[WC] rhombohedral CsK₂Cu₃As₂ (cesium potassium copper arsenide) [No. 166], at 4 gigapascals: computed energy band gap = 0.64 eV
[r2SCAN meta-GGA] cubic intermetallic SrYAl₄ [No. 216], (110)-plane biaxial strain: +0.5% (remark: without LO-TO splitting): highest phonon wavenumber at q = 0 (without LO–TO splitting) = 341 cm-1
[PBEsol+DMFT] monoclinic Hf₃MoSi₂ (hafnium molybdenum silicide) [No. 10]: long-time d-shell moment in the paramagnet (maximum over sites) = 0.067 μB, maximum equal-time d-shell moment = 1.649 μB, quasiparticle mass enhancement = 1.018
[HSE06 hybrid DFT] L11 PtCu [No. 166]: mean atomic volume = 13.7 A^3/atom
[DFT-LDA] orthorhombic intermetallic FeSn [No. 65]: electronic density of states near the Fermi level (within about 0.4 eV) = 0.811 states/eV per atom, spin polarisation of the electronic states near the Fermi level = -31.11 %, maximum site-projected spin moment = 2.287 μB; vs experiment: FeSn (P6/mmm): ordered moment = 1.55 μB (for Fe, 4.2 K)
[DFT (PBEsol)] MgCdHg2S4 [I-42m]: CBM effective mass = 0.10 m_e
[HSE06 hybrid DFT] Rb2SeBr4I2 [C2/m]: computed smallest direct gap = 2.290 eV, hole eff. mass (directional harmonic avg.) = 1.107 m_e
[DFT-LDA] tetragonal intermetallic TiCuAl₄ [No. 139]: electronic density of states near the Fermi level (within about 0.2 eV) = 0.947 states/eV per atom
[r2SCAN meta-GGA] hexagonal intermetallic SrAg₅ [No. 191] (remark: without LO-TO splitting): highest phonon wavenumber at q = 0 (without LO–TO splitting) = 185 cm-1
[HSE06 hybrid DFT] hexagonal TiO (titanium oxide) [No. 187]: electronic density of states near the Fermi level (within about 0.4 eV) = 0.042 states/eV per atom
[PET-OMat-S (machine-learned potential)] tetragonal intermetallic TaAuPtNi [No. 119]: G_Hill = 53.72 GPa, VRH Young's modulus = 149.0 GPa, single-crystal elastic constant C11 = 251.5 GPa, single-crystal elastic constant C12 = 225.2 GPa, single-crystal elastic constant C13 = 178.9 GPa, single-crystal elastic constant C33 = 311.9 GPa
[vdW-DF3-opt2] tetrarooseveltite (BiAsO₄), (110) in-plane biaxial strain of -1.5%, no out-of-plane cell relaxation: computed energy band gap = 3.10 eV
[DFT (PBEsol)] tetragonal Sr₂Sc₂O₅ (strontium scandium oxide) [No. 123]: CBM effective mass = 0.74 m_e
[WC] tetragonal SrCu₂Si₂ (strontium copper silicide) [No. 139] (remark: doubtful: it includes the strain energy of another functional's geometry): E_form = -0.40 eV atom⁻¹
[r2SCAN meta-GGA] hexagonal intermetallic SrIn₅ [No. 191]: electronic density of states near the Fermi level (within about 0.2 eV) = 0.470 states/eV per atom, Drude plasma energy ħω_p averaged over directions = 5.854 eV, unscreened plasma energy in the basal plane = 6.476 eV, c-axis Drude plasma frequency = 4.352 eV, ρ0λ averaged over transport directions = 13.67 10⁻¹⁶ Ω m², basal-plane ρλ = 11.78 10⁻¹⁶ Ω m²
[DFT (PBEsol)] trigonal B₃AlP₂Sb₂ [No. 156] (remark: without LO-TO splitting): highest phonon wavenumber at q = 0 (without LO–TO splitting) = 769 cm-1
[DFT (PBEsol)] monoclinic CuBi₂F₈ (copper bismuth fluoride) [No. 12]: wavenumber of the lowest-lying optical phonon at the Brillouin zone centre (negative if imaginary) = 63.58 cm-1
[vdW-DF-cx] monoclinic ZnSnO₃ (zinc tin oxide) [No. 12] (remark: doubtful: it includes the strain energy of another functional's geometry): E_form = -1.64 eV atom⁻¹
[MS-B86bl] LaNi3Cu2 [P6/mmm], +2.4% biaxial strain in the (0001) plane: electronic density of states near the Fermi level (within about 0.2 eV) = 0.615 states/eV per atom
[DFT (PBEsol)] tetragonal Sr₂CoAuN (strontium cobalt gold nitride) [No. 123]: electronic density of states near the Fermi level (within about 0.2 eV) = 0.429 states/eV per atom, G_Hill = 40.70 GPa, VRH Young's modulus = 103.9 GPa, single-crystal elastic constant C11 = 131.1 GPa, single-crystal elastic constant C12 = 28.40 GPa, single-crystal elastic constant C13 = 33.80 GPa
[r2SCAN meta-GGA] rhombohedral LaZnPO [No. 166]: wavenumber of the lowest-lying optical phonon at the Brillouin zone centre (negative if imaginary) = 73.20 cm-1, mean high-frequency relative permittivity = 7.862, mean long-wavelength refractive index = 2.804
[HISS] tetragonal LaYH₄ (lanthanum yttrium hydride) [No. 123], (1+1) SL: Debye characteristic temperature from elastic data = 456.6 K
[mBEEF] rhombohedral NaRhSe₂ (sodium rhodium selenide) [No. 160]: CBM effective mass = 0.31 m_e
[r2SCAN meta-GGA] Cd3Mg3S2Se4 [P3m1]: wavenumber of the lowest-lying optical phonon at the Brillouin zone centre (negative if imaginary) = 24.59 cm-1
[DFT-LDA] orthorhombic intermetallic CuSn₄ [No. 68]: electronic density of states near the Fermi level (within about 0.2 eV) = 0.438 states/eV per atom
[BEEF-vdW] rhombohedral Ba₂AuAs (barium gold arsenide) [No. 166] (remark: doubtful): hole eff. mass (directional harmonic avg.) = 1.292 m_e
[r2SCAN meta-GGA] Sc3Pd2Ni [P4/mmm]: electronic density of states near the Fermi level (within about 0.2 eV) = 0.588 states/eV per atom, Drude plasma energy ħω_p averaged over directions = 6.202 eV, unscreened plasma energy in the basal plane = 6.223 eV, c-axis Drude plasma frequency = 6.160 eV, ρ0λ averaged over transport directions = 8.515 10⁻¹⁶ Ω m², basal-plane ρλ = 8.291 10⁻¹⁶ Ω m²
[DFT (PBEsol)] cubic Li₃PTe₄ [No. 215] (remark: without LO-TO splitting): highest phonon wavenumber at q = 0 (without LO–TO splitting) = 383 cm-1
[DFT (PBEsol)] hexagonal intermetallic ZrTiAl₆ [No. 187]: mean atomic volume = 16.3 A^3/atom
[DFT (PBEsol)] hexagonal intermetallic SrNi₂Al₉ [No. 191]: resistivity ρ at 300 K = 20.7 μΩ-cm
[r2SCAN meta-GGA] KNa2P [Fm-3m]: G_Hill = 17.33 GPa, VRH Young's modulus = 42.85 GPa, single-crystal elastic constant C11 = 46.91 GPa, single-crystal elastic constant C12 = 17.15 GPa, single-crystal elastic constant C44 = 19.19 GPa
[DFT-LDA] CaWO4 [I41/a]: mean atomic volume = 12.2 A^3/atom; vs experiment: volume = 13.02 Å³/atom (298 K, diffraction)